{"compound": "ordered In0.75Ga0.25Se", "system": "Sn-for-In substitution (Sn_{In}) (site 3 of 3) in a sheet, Sn doping level: 16.7%", "method": "DFT (PBEsol)", "workfunction [eV]": 4.25}
{"compound": "InS", "system": "P substituting for S in a sheet, 25% P", "method": "optB86b-vdW", "remark": "doubtful", "workfunction [eV]": 5.70}
{"compound": "TiNbGe2Si2", "space_group": "C2", "method": "MACE-MPA-0 (machine-learned potential)", "cell volume per atom [Å^3/atom]": 15.3}
{"compound": "ZrPtSi (001)", "space_group": "Pnma", "system": "18.8 Å slab", "method": "PET-OMAD-S (machine-learned potential)", "surface energy per unit area [J m-2]": 2.37}
{"compound": "ordered NiGe0.5Si0.5", "space_group": "P21", "method": "DFT (PBE)", "lattice parameter a [Å]": 4.659, "unit cell dimension b [Å]": 4.559, "lattice constant c [Å]": 4.690, "D_calc [g/cm³]": 7.277, "mean NN distance [Å]": 2.377, "interaxial angle β in the conventional cell [deg]": 91.90}
{"compound": "ordered Sn0.5Ge0.25Si0.25", "space_group": "P3m1", "system": "neutral Sn monovacancy (V_{Sn}) (next to 4 Sn), pure-element reservoirs, 32-atom supercell", "method": "DFT (PBE)", "remark": "doubtful: it includes the strain energy of another functional's geometry", "energy of formation [eV]": 0.24}
{"compound": "Ag3Br2I", "space_group": "I4/mmm", "method": "DFT (PBEsol)", "harmonic mean of the directional hole effective masses [m0]": 0.377, "Hill shear modulus [GPa]": 11.98, "Hill Young's modulus EH [GPa]": 33.29, "elastic stiffness coefficient c11 [GPa]": 63.58, "elastic stiffness coefficient c12 [GPa]": 46.08}
{"compound": "NiCu", "space_group": "P-6m2", "method": "DFT (LDA)", "average band velocity magnitude at EF [10⁵ m/s]": 3.495}
{"compound": "Ga2AlP2As (010)", "space_group": "Cm", "system": "7.8 Å slab", "method": "SevenNet-0 (machine-learned potential)", "surface energy per unit area [J m-2]": 0.69}
{"compound": "ordered AlSe0.75S0.25", "space_group": "P3m1", "system": "Cd-for-Al substitution (Cd_{Al}) (site 2 of 4), substitution level 1/16", "method": "PBE+D3(BJ)", "remark": "doubtful", "substitution energy [eV]": 1.25}
{"compound": "NaReO4", "space_group": "I41/a", "method": "DFT (PBEsol)", "orientationally averaged refractive index in the long-wavelength limit": 1.934, "optical anisotropy Δn (ne − no)": 0.028}
{"compound": "Hg2SeTe", "space_group": "P3m1", "method": "PBE+D3(BJ)", "remark": "doubtful: it includes the strain energy of another functional's geometry", "formation energy [eV atom⁻¹]": -0.10}
{"compound": "Ba2Zr7O16", "space_group": "R-3", "system": "Ta-for-Zr substitution (Ta_{Zr}) (6-fold site), substitution level 1/7", "method": "DFT (PBEsol)", "lattice parameter a [Å]": 6.430, "lattice constant c [Å]": 26.96, "mean distance between the dopant and its 6 nearest neighbours [Å]": 2.016, "ΔV_atom/V_atom [%]": -1.283}
{"compound": "CdBrCl", "space_group": "Pmm2", "method": "DFT (PBE)", "remark": "doubtful: it includes the strain energy of another functional's geometry", "formation energy referenced to the P-4m2 phases of CdCl2 and CdBr2 [meV atom⁻¹]": 1.217}
{"compound": "Cd3SSeTe", "space_group": "Cm", "system": "(010) surface, 6.5 Å film", "method": "DFT (PBEsol)", "ionization energy [eV]": 5.57}
{"compound": "BiCuSeO (100)", "space_group": "P4/nmm", "system": "4.0 Å slab", "method": "DFT (PBE)", "mean NN distance [Å]": 2.248, "slab thickness between the outermost nuclei [Å]": 2.181, "minimum interatomic distance [Å]": 2.124}
{"compound": "Pb3ZrTi2O9", "space_group": "P4mm", "system": "N-for-O substitution (N_{O}) (site 6 of 6), substitution level 1/18", "method": "DFT (r2SCAN)", "substitution energy [eV]": 5.17}
{"compound": "BaSrZrSnO6", "space_group": "I4/mmm", "method": "DFT (PBEsol)", "cell volume per atom [Å^3/atom]": 14.0}
{"compound": "ordered PtGe0.5Si0.5 (010)", "space_group": "P21/m", "system": "5.5 Å slab", "method": "DFT (PBEsol)", "D(E) averaged from about 0.2 eV below to about 0.2 eV above EF [states/eV per atom]": 0.447}
{"compound": "Li2TaSbO6", "space_group": "R-3", "system": "(11-20) surface, 10.4 Å film", "method": "DFT (PBE)", "mean NN distance [Å]": 1.942, "slab thickness between the outermost nuclei [Å]": 9.712, "minimum interatomic distance [Å]": 1.799}
{"compound": "FeNiB2 (010)", "space_group": "Pmn21", "system": "10.2 Å slab", "method": "DFT (PBE)", "remark": "doubtful", "D(E) averaged from about 0.2 eV below to about 0.2 eV above EF [states/eV per atom]": 0.643}
{"compound": "α-vanadium pentoxide (010)", "system": "5.8 Å slab", "method": "hybrid DFT (HSE06)", "computed minimum vertical band gap [eV]": 3.214, "expt.": "bulk V2O5 (Pmmn): smallest direct gap = 2.3 eV (powder, diffuse reflectance)"}
{"compound": "SbTaSe4", "space_group": "Cm", "method": "DFT (LDA)", "D(E) averaged from about 0.2 eV below to about 0.2 eV above EF [states/eV per atom]": 0.344}
{"compound": "In4AlGaAs6", "space_group": "Cm", "method": "DFT (PBEsol)", "D_calc [g/cm³]": 5.306, "mean NN distance [Å]": 2.514, "lattice parameter a [Å]": 7.283, "unit cell dimension b [Å]": 12.60, "lattice constant c [Å]": 7.282, "interaxial angle β in the conventional cell [deg]": 109.6}
{"compound": "cubic lithium bismuthide", "system": "neutral Li monovacancy (V_{Li}) (next to 4 Bi and 4 Li), 32 atoms/cell", "method": "DFT (PBEsol)", "remark": "doubtful", "net spin magnetic moment per cell [μB]": 0.001, "maximum local spin moment [μB]": 0.000}
{"compound": "In2GaP3 (11-20)", "space_group": "P3m1", "system": "8.1 Å slab", "method": "DFT (r2SCAN)", "electron affinity [eV]": 3.87}
{"compound": "WMo3Se3Te5", "space_group": "Pm", "system": "neutral Te vacancy (site 3 of 5), 24-atom cell", "method": "r2SCAN+rVV10", "D(E) averaged from about 0.4 eV below to about 0.4 eV above EF [states/eV per atom]": 0.356}
{"compound": "ScSbSeTe2", "system": "freestanding sheet", "method": "DFT (PBE)", "remark": "doubtful", "ionization energy [eV]": 5.79}
{"compound": "Cu2SeBr (11-20)", "space_group": "R3m", "system": "5.8 Å slab", "method": "PBE+D3", "D(E) averaged from about 0.2 eV below to about 0.2 eV above EF [states/eV per atom]": 1.022}
{"compound": "TaWS2Te2", "space_group": "Cm", "method": "rev-vdW-DF2", "formation energy [eV atom⁻¹]": -0.59}
{"compound": "anatase hafnium oxide (100)", "system": "8.0 Å slab", "method": "PW91", "computed VBM–CBM gap [eV]": 4.37, "expt.": "bulk HfO2 (amorphous): band gap = 5.7 eV (electron energy loss spectroscopy)"}
{"compound": "Ta2NbWO8", "space_group": "Imm2", "method": "DFT (PBEsol)", "cell volume per atom [Å^3/atom]": 11.5}